Computed values

formula, space group, system, method, remark, result, measured
CrVS4, "P-6m2, #187", -0.75% biaxial strain in the (0001) plane, LDA (VWN), -, net magnetic moment 0.00 μB per atom, -
ordered Mg0.25Cd0.25Zn0.5S, "P3m1, #156", -3% uniaxial strain along [0001], PBE0@PBE, -, computed smallest direct gap 3.405 eV, -
w-BN, "P63mc, #186", -1% uniaxial strain along [1-100], DFT-LDA, without LO-TO splitting, highest zone-center phonon frequency 1139 cm⁻¹, "unstrained BN (hexagonal, AA' stacking, P63/mmc): highest zone-centre phonon = 1367 cm⁻¹ (infrared spectroscopy)"
CsRbSnClI5, "Imm2, #44", -, DFT-LDA, doubtful: the gap is so narrow that the bands may be crossed or inverted, computed smallest direct gap 0.124 eV, -
WSSe, "P-3m1, #164", -2.4% uniaxial strain along [1-100], GFN1-xTB (tight binding), -, volume 17.6 Å³ per atom, -
CoCuTe3, C2/m, +2% biaxial strain in the (001) plane, rev-vdW-DF2, -, longest distance from Co to its first shell of neighbours 2.615 Å; strain normal to the (001) plane -2.425 %, -
HfZrTi2O8, C222, -3% uniaxial strain along [010], mBJ, doubtful, mean electron effective mass 1.05 electron masses, -
ordered CdS0.5Te0.5, "P3m1, #156", -, PBE+D3, doubtful: the gap is so narrow that the bands may be crossed or inverted, computed smallest direct gap 0.028 eV, -
BiSb3S6, -, sheet, RPBE, doubtful: it relaxed to a cell whose proportions differ from the given one's by over 8%, electron affinity 4.84 eV, -
stishovite (SiO2), -, -, GGA-PBE, doubtful: it includes the strain energy of another functional's geometry, energy relative to the Ima2 structure 193.6 meV/atom, -
Co3As4O6F6, "I-43m, #217", -, PBE+U, -, net magnetic moment 0.16 μB per atom, -
LiAgGa2O4, "P3m1, #156", -, GGA-PBEsol, -, lattice constant a 3.127 Å; lattice constant c 22.66 Å; density 5.511 g/cm³; mean distance to the nearest neighbour 1.886 Å; shortest distance from Li to its first shell of neighbours 1.902 Å; longest distance from Li to its first shell of neighbours 2.047 Å, -
Li3NbS4, "P-43m, #215", -, GGA-PBEsol, -, formation energy -1.13 eV per atom, -
Ba3Ca3AlBiO2, "P-4m2, #115", -, GGA-PBE, without LO-TO splitting, highest zone-center phonon frequency 354 cm⁻¹, -
CaCu2O2, "I41/amd, #141", +1% biaxial strain in the (001) plane, GGA-PBE, -, volume 13.7 Å³ per atom, -
WPdSi, "Pnma, #62", -, RPBE, -, density of states within about 0.4 eV of the Fermi level 0.513 states/eV per atom, -
FePtNi6, "P4/mmm, #123", "+4.5% biaxial strain in the (001) plane, other dimensions held", EAM (force field), -, "energy relative to the unstrained cell 47.66 meV/atom; mean in-plane stress, positive in tension 13.02 GPa", -
WSeTe, "P63mc, #186", -0.75% biaxial strain in the (0001) plane, HSE06 hybrid DFT, -, computed band gap 1.12 eV, -
CaMnF4, "I4/mcm, #140", -1.2% biaxial strain in the (001) plane, SevenNet-l3i5 (machine-learned potential), -, "energy relative to the unstrained cell 1.722 meV/atom; mean in-plane stress, positive in tension -1.766 GPa", -
Sn2CGe, P-4m2, -, GGA-PBE, -, density of states within about 0.2 eV of the Fermi level 0.188 states/eV per atom; mean Fermi velocity 3.724 10⁵ m/s; shear modulus (Hill average) 36.61 GPa; Young's modulus (Hill average) 93.25 GPa; elastic constant C11 112.3 GPa; elastic constant C12 44.64 GPa, -
HfCoNiSi2, "I-4m2, #119", -, GGA-PBE, -, volume 13.5 Å³ per atom, -
NaMnVF6, "P42nm, #102", -0.5% biaxial strain in the (001) plane, r2SCAN meta-GGA, -, "largest spin moment on one atom 4.600 μB; energy relative to the unstrained cell 0.386 meV/atom; mean in-plane stress, positive in tension -0.626 GPa", -
Sc2BiAlO6, "R3, #146", -, MACE-MPA-0+D3(BJ) (machine-learned potential), -, formation energy -2.99 eV per atom, -
Sc2YAl2N5, "R-3m, #166", -, DFT-LDA, doubtful: the gap is so narrow that the bands may be inverted, mean electron effective mass 0.28 electron masses, -